## tetragonal Ag2CaLaO4 (P4/mmm)
r2SCAN results
total magnetic moment per atom: 0.00 Bohr magnetons per atom

## tetragonal magnesium bismuthate (P42/mnm)
r²SCAN+rVV10 results
G: 70 GPa
Young's modulus: 181 GPa

## D03 Co3Fe, (1 1 0) slab
r2SCAN results
γ_surf: 2.45 J/m²

## V3B8 (C2/m), (11-3) surface
r2SCAN results
γ_surf: 2.53 J/m²

## orthorhombic AlGaInSb3 (Imm2)
Boltzmann equation in r²SCAN+rVV10 results
relative coherence contribution to the lattice thermal conductivity at room temperature (BTE, r2SCAN): 0.27 %
κph anisotropy ratio (max/min, 300 K, r2SCAN-BTE): 1.65
smallest principal value of the lattice thermal conductivity tensor at room temperature from the Boltzmann transport equation with r²SCAN: 10.39 W/m-K
⟨Γ/ω⟩ (phonon BTE, r2SCAN, 300 K): 0.57 %
mean phonon thermal conductivity κph at room temperature calculated using r2SCAN with van der Waals corrections: 14.8 W/m-K

## hexagonal BSTi2 (P63/mmc)
r2SCAN results
G: 124 GPa
Young's modulus: 296 GPa

## monoclinic Cs2Al2CH2Te3 (P2/c)
r2SCAN results
volume: 30.2 Å³ per atom

## hexagonal AsGeInS (P63mc)
r²SCAN+rVV10 results
enthalpy of formation: -0.35 eV per atom

## triclinic BiMnNiO6Tl (P-1)
r²SCAN+U results
theoretical density: 9.15 g/cm^3
decomposition energy (negative if stable): 21 meV per atom

## orthorhombic AlNOZn (Pmc21)
DD-r²SCANH with spin-orbit coupling results
calculated energy gap: 4.40 eV

## cubic N8Zr7 (Fm-3m), spin-orbit: if heavy
linear response in r²SCAN results
electron-phonon coupling strength: 0.53

## zeta-C3Ta4, spin-orbit: if heavy
the Boltzmann equation for a metal (r²SCAN, scaled by Ziman's formula, with PBEsol's spin-orbit correction) results
r2SCAN Ziman electron-phonon resistivity at 77 K, SOC-corrected where applicable: 3.10 μΩ cm

## orthorhombic BaCdSb2Zn (Pnma), temperature: 300
derived from AMSET without the carriers' screening of phonons (r²SCAN's bands fitted to HSE06's, with spin-orbit coupling), and from the phonons' Boltzmann equation (r²SCAN+rVV10) results
n-type zT_max at 600 K with κ_lat extrapolated from 300 K: 1.33

## tetragonal HgSnTe4Tl2 (I-42m)
HSE06 results
calculated minimum vertical gap between the valence and conduction bands: 0.81 eV
bandgap calculated with spin–orbit coupling (SOC): 0.38 eV

## trigonal Al2C2Dy (P-3m1)
r2SCAN results
polarization contrast in reflectance at 555 nm: 44 points

## rhombohedral rubidium tantalate (R3m)
HSE06 results
calculated energy gap: 3.89 eV

## hexagonal ScSe2Tl (P63/mmc), temperature: 900, bands: hse06, carriers: electrons, doping: 19
strained cells' levels (r²SCAN, without spin-orbit coupling) results
conduction-band deformation potential: 2.0 eV

## defect chalcopyrite Al2CdTe4, (1 0 1) slab
r²SCAN+rVV10 results
remark: may be polar
γ_surf: 0.50 J/m²

## tetragonal platinum monoxide, (1 1 0) slab
r2SCAN results
electron work function: 6.19 eV

## monoclinic Ag2GaInSe2Te2 (Pc)
r2SCAN results
bulk modulus: 47 GPa

## LiVRuSi (F-43m), temperature: 300
HSE06 results
HSE06 BTE lattice thermal conductivity κL in the best-conducting direction at room temperature: 35.38 W/m-K
directionally averaged lattice thermal conductivity κL of the isotopically pure crystal at room temperature from the HSE06 phonon BTE: 39.65 W/m-K
HSE06-BTE ratio of four-phonon to total scattering for heat-conducting modes at room temperature: 2.7 %
Λ at κ_cum/κL = 0.5 (HSE06 phonon BTE, 300 K): 72.6 nm
lattice contribution to the a-axis thermal conductivity at room temperature (HSE06 + BTE): 35.38 W/m-K
lattice contribution to the thermal conductivity along b at room temperature (Boltzmann transport, HSE06 hybrid functional): 35.38 W/m-K

## triclinic Hf3O16V4 (P-1)
r²SCAN+U results
G: 41 GPa
Young's modulus: 102 GPa

## trigonal LiO3Sc2 (P-3m1)
r2SCAN results
volume: 10.4 Å³ per atom

## rhombohedral HfO3V (R-3)
r²SCAN+U results
theoretical density: 7.78 g/cm^3
decomposition energy (negative if stable): 61 meV per atom

## Th6Mn23-type Fe23Zr6
r²SCAN, at 300 K with vibrations results
r2SCAN volume at room temperature including vibrational effects: 14.12 Å³ per atom
lab value: volume 13.77 Å³/atom (diffraction)

## orthorhombic Pd6Zn7 (Immm)
phonons alone in PBEsol, at 300 K results
electron MFP at room temperature: 23.6 nm

## HfTiV4 (R3m)
r2SCAN results
remark: the magnetic order is undecided
total magnetic moment per atom: 0.02 Bohr magnetons per atom

## monoclinic Nd2SrTe4 (P2/m), (0 0 1) slab
r²SCAN+rVV10 results
γ_surf: 0.50 J/m²

## orthorhombic K5Te (Pmmn)
r2SCAN results
remark: the magnetic order is undecided
total magnetic moment per atom: 0.07 Bohr magnetons per atom

## tetragonal B2GeMo5 (I4/mcm)
r2SCAN results
theoretical density: 9.27 g/cm^3
decomposition energy (negative if stable): 25 meV per atom
cohesive energy: 5.85 eV per atom
total DOS at the Fermi energy: 0.59 per eV per atom

## tetragonal Ac2BiLaO4TeTh (P4/nmm), temperature: 300
r2SCAN results
r2SCAN Boltzmann-transport lattice thermal conductivity κl along the best-conducting direction at room temperature: 7.45 W/m-K
lattice contribution to the thermal conductivity at room temperature (directional average, single isotope per element, r2SCAN + BTE): 5.55 W/m-K
four-phonon (4ph) share of scattering among the phonons responsible for heat transport at room temperature from the Peierls–Boltzmann equation in r2SCAN: 8.5 %
phonon MFP at 50% of cumulative κL at room temperature from the Boltzmann transport equation with r2SCAN: 22.1 nm
κL along a at room temperature (BTE, r2SCAN): 7.45 W/m-K
r2SCAN lattice thermal conductivity κL in the b direction at room temperature from the phonon Boltzmann equation: 7.45 W/m-K

## cubic Al6Ga6LiNd4 (Im-3m)
a learned potential, Reuss's bound at 300 K, on a structure that the potential relaxed and DFT didn't results
bulk modulus in the Reuss approximation at room temperature computed with a machine-learned force field: 64.5 GPa